Calculated properties

TaW2N3 [Amm2]; MACE-MPA-0 (machine-learned potential) (remark: without LO-TO splitting); ω_max(Γ): 520 cm-1
wurtzite zinc selenide [P6_3mc], -1% biaxial strain in the (0001) plane; DFT-PBEsol; volume: 22.0 A^3/atom; vs experiment: unstrained ZnSe (P63mc): volume = 22.39 Å³/atom (diffraction)
tetragonal Na4MgTe2Cl2 [I4/mmm], -2.25% uniaxial strain along [110], other dimensions held; DFT-HSE06 (remark: doubtful: the step to a band edge, which was taken from another method's bands, may not hold here); computed smallest direct gap: 1.995 eV
tetragonal Pb3Mn2O7 [I4/mmm]; PBE+U; lattice parameter a: 3.907 Å; length of lattice vector c: 20.69 Å
Hf3Ti3Al6C10 [P-3m1]; PET-OMat-S (machine-learned potential); lowest optical-branch frequency at the BZ center (negative for an imaginary mode): 54.85 cm-1
rhombohedral ScIn2AlO6 [R3], +2.4% biaxial strain in the (0001) plane, other dimensions held; DFT-PBEsol; computed energy band gap: 2.49 eV
orthorhombic diiron carbide (Fe2C) [Pnnm], no spin; DFT-PBEsol; DOS near EF (about ±0.2 eV): 1.799 states/eV per atom; ΔE relative to the FM-initialized calculation: 134.1 meV per Fe atom
Li2VO3 [Cc], spins alternating (100) planes; DFT-PBE; largest single-site spin moment (m_max): 0.675 μB; energy relative to the solution obtained from ferromagnetic initial spins: 55.44 meV per V atom
CuAu-ordered silver indium selenide [P-4m2], +3% biaxial strain in the (110) plane; MACE-MPA-0+D3(BJ) (machine-learned potential) (remark: without LO-TO splitting); ω_max(Γ): 199 cm-1; vs experiment: unstrained AgInSe2 (I-42d): highest zone-centre phonon = 219 cm⁻¹ (single crystal, polarised far-infrared reflectivity at room temperature)
Pb2HfTiO6 [P4mm]; DFT-PBEsol; harmonic average of the effective mass of holes over crystal directions: 0.511 m0; relative energy E_rel (reference: P4/mmm structure): -37.85 meV atom⁻¹
tetragonal Ca2BiTaO6 [I4/m], at 8 GPa; DFT (LDA); volume: 12.9 A^3/atom
Cu2O [Pn-3m]; DFT-PBEsol; average electron effective mass: 0.94 m0; vs experiment: electron mass = 1 m_e
EuLa3Rh2Al14 [Imm2]; PBE+U; largest single-site spin moment (m_max): 6.710 μB
MnSb2Se2Te2, nanosheet; DFT-PBE; net magnetic moment μ: 0.71 μB per atom
wurtzite gallium arsenide, +2.4% biaxial strain in the (0001) plane; PBE+D3(BJ); volume: 24.1 A^3/atom; vs experiment: unstrained GaAs (F-43m): volume = 22.59 Å³/atom (diffraction)
ZrGeO4 [I-4m2], +3% biaxial strain in the (110) plane; DFT (LDA); volume: 12.5 A^3/atom; vs experiment: unstrained ZrGeO4 (I41/a): volume = 10.41 Å³/atom (diffraction)
PtPd2NiGe4 [Pm]; PET-OMat-S (machine-learned potential); enthalpy of formation: -0.40 eV per atom
Cs2SrV4O12 [P4/mmm], +3% uniaxial strain along [001]; PBEsol0; computed energy band gap: 4.80 eV
orthorhombic Sr2ZrHfO6 [Amm2], at 2 GPa; DFT-PBEsol; average electron effective mass: 0.56 m0
cubic YAg3C [Pm-3m]; DFT-PBEsol; lowest optical-branch frequency at the BZ center (negative for an imaginary mode): -45.96 cm-1
orthorhombic scandium tantalate (ScTaO4) [Cmmm], -1.2% biaxial strain in the (001) plane; PBE0; computed energy band gap: 4.85 eV
tetragonal Sr2TiSnO6 [P4/mmm]; DFT-r2SCAN (remark: doubtful); average electron effective mass: 0.70 m0
filled skutterudite LaFe4Sb12, +0.75% biaxial strain in the (111) plane; PW91; computed energy band gap: 0.00 eV; vs experiment: unstrained LaFe4Sb12 (Im-3): band gap = 0 eV (a metal, no gap)
trigonal CaZn2PSb [P3m1]; DFT-PBEsol; volume: 21.6 A^3/atom
trigonal PbHgTe2 [P3m1]; DFT-PBE; volume: 42.2 A^3/atom
Cd4SSeTe2 [Pm], at 4 GPa; WC (remark: doubtful: the gap is so narrow that the bands may be crossed or inverted); computed smallest direct gap: 0.114 eV
ScNbO4 [Cmmm], +1.5% uniaxial strain along [010]; DFT-PBE; volume: 12.3 A^3/atom
In2Ag4Cl5Br [P3m1]; HSE06@PBE; computed energy band gap: 2.90 eV
MoSSe, nanosheet, +3% biaxial strain in its plane; DFT-r2SCAN; mean nearest-neighbour distance: 2.475 Å; thickness between the outermost atoms: 3.145 Å; distance from sulfur to the closest atom in its first coordination shell: 2.440 Å; longest S–neighbour distance in the first coordination sphere: 2.440 Å
ordered InSe0.5S0.5, nanosheet; PET-OMat-S+D3(BJ) (machine-learned potential); average in-plane Young's modulus of the sheet: 47.33 N/m
hexagonal Ti4ZnSnN2 [P-6m2], -1% biaxial strain in the (0001) plane; PET-OMAD-S (machine-learned potential); strain-induced change in total energy: 2.492 meV atom⁻¹; half-trace of the in-plane stress tensor (compression negative): -3.131 GPa
trigonal silver chromium disulfide (AgCrS2) [P-3m1]; DFT-r2SCAN; net magnetic moment μ: 0.75 μB per atom